Computed values

Within SOGGA, titanium manganese selenide (Ti4MnSe8) (C2/m) is found to have a magnetization M of 0.26 μ_B/atom.

Within PBEsol, Ag2LaSbTe3S (Pm) (on the lattice of Na2LaSbTe3S) is found to have a theoretical minimum direct band gap of 0.810 eV.

Within SOGGA, IrRh3 (Pm-3m) is found to have a formation energy of -0.01 eV per atom.

Within r2SCAN, titanium iron boride (TiFe2B4) (Immm) (keeping the TiIr2B4 lattice) is found to have a theoretical electronic band gap of 0.00 eV.

Within PBEsol, Fe7Co intermetallic (Pmmm) is found to have a near-Fermi-level density of states (DOS, window half-width ≈ 0.2 eV) of 0.872 states/eV per atom, a degree of spin polarisation around EF of 33.08 %, a Voigt–Reuss–Hill shear modulus of 102.3 GPa, a VRH-averaged elastic modulus E of 264.4 GPa, a highest spin moment of any atom of 2.526 μB and a Poisson's ratio (Hill) of 0.292.

RuAl3 intermetallic (P6_3/mmc) was studied in r2SCAN, where its ρ equals 4.965 g/cm^3, its average nearest-neighbour interatomic distance equals 2.520 Å, its length of lattice vector a equals 4.207 Å, its c-axis lattice parameter equals 7.945 Å and its mean bond length between the Ru site and its 11 nearest neighbours equals 2.656 Å.

Within PBEsol, Ga7P5Sb2 (R3m) (+1.5% equibiaxial strain in (10-10)) is found to have a lattice strain Δd/d0 of the (10-10) planes of -1.013 %.

hafnium platinum selenide (Hf2PtSe6) (R-3) was studied in r2SCAN+D3(BJ), where its length of lattice vector a equals 6.342 Å, its c-axis lattice parameter equals 18.72 Å, its ρ equals 7.838 g/cm^3 and its average nearest-neighbour interatomic distance equals 2.577 Å.

cobalt copper arsenide (CoCuAs) (F-43m) was studied in PBEsol, where its cell volume per atom equals 13.6 Å3/atom.

NiAl2 intermetallic (Fm-3m) was studied in LDA, where its formation energy equals -0.48 eV per atom.

ZnPb4SeTe4 (Imm2) was studied in vdW-DF2 (remark: doubtful: it includes the strain energy of another functional's geometry), where its formation energy equals -0.32 eV per atom.

wurtzite CdTe (P6_3mc) (+3.6% shear, axes [11-20] and [1-100]) was studied in PBEsol, where its hole effective mass mh* harmonically averaged over directions equals 0.169 m_0, its ΔE vs. the undeformed cell equals 1.869 meV atom⁻¹ and its shear component of the stress tensor equals 0.488 GPa. In the lab, unstrained CdTe (F-43m) shows a hole mass of 0.72 mₑ (of the heavy hole).

Within PBEsol, FeSnPb intermetallic (Ima2) (ferromagnetic (110) planes stacked antiferromagnetically) is found to have a theoretical electronic band gap of 0.00 eV.

Pt3NiS8 (R-3m) (+0.8% biaxial strain in the (10-10) plane) was studied in rev-vdW-DF2, where its ΔE vs. the undeformed cell equals 0.599 meV atom⁻¹ and its direction-averaged in-plane stress σip (positive for tension) equals 0.769 GPa.

CoNiFe6 intermetallic (Cmmm) was studied in r2SCAN, where its cell volume per atom equals 11.5 Å3/atom.

CdB2GeO6 (R-3) was studied in PBEsol, where its theoretical electronic band gap equals 3.45 eV.

Within PBEsol, ytterbium palladium gold antimonide (Yb2PdAuSb2) (P-4m2) is found to have a formation energy of -0.90 eV per atom.

palladium platinum cadmium selenide (Pd2PtCd2Se8) (C2/m) was studied in vdW-DF, where its theoretical electronic band gap equals 0.00 eV.

Ag5Au2 intermetallic (C2/m) was studied in HSE06, where its theoretical electronic band gap equals 0.00 eV.

Within PBEsol+SOC, Ba2SrRuS6 (R-3) is found to have a near-Fermi-level density of states (DOS, window half-width ≈ 0.2 eV) of 0.970 states/eV per atom, a highest spin moment of any atom of 1.191 μB and a maximum absolute site-resolved orbital moment m_orb of 0.009 μB.

Fe2Co9Pd (P3m1) (-2% uniaxial strain along [0001]) was studied in PBEsol, where its cell volume per atom equals 10.8 Å3/atom.

Na3AsS4 (I-43m) was studied in LDA, where its hole effective mass mh* harmonically averaged over directions equals 0.862 m_0.

Within HSE06, InAl3BAs5 (Cm) is found to have a formation energy of -0.36 eV per atom.

lutetium copper oxide (LuCuO2) (R-3m) (uniaxial strain ∥ [1-100]: -2.4%) was studied in HSE06, where its cell volume per atom equals 14.6 Å3/atom.